According to DFT-LDA, cubic ordered HgTe0.75S0.25 in P-43m, #215 has a bulk elastic modulus of 50 GPa.

At the Stillinger-Weber (force field) level, orthorhombic ZnCdHg2S3Se in Pmm2, #25 shows a bulk elastic modulus of 64 GPa.

At the EAM (force field) level, FeCo4Pd in Cm shows a bulk elastic modulus of 170 GPa.

At the PET-OMat-S (machine-learned potential) level, tetragonal TaNiAl2 in I-4m2, #119 shows a bulk elastic modulus of 145 GPa.

According to PET-OMat-S+D3(BJ) (machine-learned potential), In4Ga2Se3S3 in Cm has a bulk elastic modulus of 27 GPa.

According to PET-OMat-S (machine-learned potential), NiCuAl in Imm2 has a bulk elastic modulus of 148 GPa.

According to PET-OMAD-S (machine-learned potential), orthorhombic ordered Zn0.75Cd0.25P2 in C222, #21 has a bulk elastic modulus of 58 GPa.

According to DFT (PBEsol), L12 CuNi3 has a bulk elastic modulus of 214 GPa.

According to DFT (PBEsol), monoclinic YLaGe2O7 in C2, #5 has a bulk elastic modulus of 112 GPa.

At the PET-OMat-S+D3(BJ) (machine-learned potential) level, rhombohedral BiSbSe2Te in R3m, #160 shows a bulk elastic modulus of 31 GPa. In the lab, BiSbSe2Te (alloy, R-3m) shows a bulk modulus of 46.5 GPa (high-pressure X-ray diffraction).

At the DFT (PBEsol) level, trigonal CsRbSnF6 in P3m1, #156 shows a bulk elastic modulus of 23 GPa.

At the DFT (PBE) level, Sn4Te3Se in Pm-3m shows a bulk elastic modulus of 43 GPa.

At the EAM (force field) level, trigonal CoCu2 in P-3m1, #164 shows a bulk elastic modulus of 133 GPa.

According to MACE-MPA-0 (machine-learned potential), monoclinic ordered Ta0.5Nb0.5P in Cm, #8 has a bulk elastic modulus of 214 GPa.

According to SevenNet-l3i5 (machine-learned potential), cubic K3TlCl4 in Pm-3m, #221 has a bulk elastic modulus of 17 GPa.

According to RPBE, cubic CsRbPtCl6 in F-43m, #216 has a bulk elastic modulus of 12 GPa.

At the SevenNet-0 (machine-learned potential) level, Al5N2P2As in R3m shows a bulk elastic modulus of 94 GPa.

At the SevenNet-0 (machine-learned potential) level, HfZrAl6 in Cmcm shows a bulk elastic modulus of 102 GPa.

According to DFT (PBE), tetragonal GeC3 in P-4m2, #115 has a bulk elastic modulus of 255 GPa.

According to AM05, cubic CsRbCd2Br6 in Fm-3m, #225 has a bulk elastic modulus of 25 GPa.

According to PET-MAD-S 1.6+D3(BJ) (machine-learned potential), monoclinic ScSb3Se2Te4 in Pm, #6 has a bulk elastic modulus of 27 GPa.

At the EAM (force field) level, cubic Co4Al3Fe in Im-3m, #229 shows a bulk elastic modulus of 158 GPa.

According to DFT (PBEsol), monoclinic Al6As2PSb3 in Cm, #8 has a bulk elastic modulus of 62 GPa.

According to MACE-MPA-0 (machine-learned potential), rhombohedral aluminium sulfide in R-3c, #167 has a bulk elastic modulus of 99 GPa.